First-principles data

Compound  Space group  System  Theory  Calculated energy gap [eV]  expt.
Y₂Se₂Te  Immm  (010) surface plane, 8.4 Å film  HSE12  2.66  -
NiSrSi₂  R3m  (11-20) surface plane, 7.8 Å film  hybrid DFT (HSE06)  0.00  -
MgSr₂S₃  P-3m1  (10-10) surface plane, 14.0 Å film  hybrid DFT (HSE06)  2.50  -
AgBrCl  Cm  two-dimensional structure, 1 layer  HISS  0.00  -
GaBaLiP₂  C2/m  -  DFT (r2SCAN)  0.83  -
Cu₅Ag₄  -  (001) surface slab, about 12 Å thick ({531} on the underlying cubic axes), with Al for the outermost Ag  HSE03  0.00  -
GaAuZr₄  P4/mcc  (101) surface plane, 4.2 Å film  r2SCAN+SOC  0.00  -
lead hafnium oxide  R-3  (11-20) surface plane, 8.5 Å film  HSE12s  4.50  bulk PbHfO3 (perovskite, Pbam): band gap = 3.4 eV (optical measurement)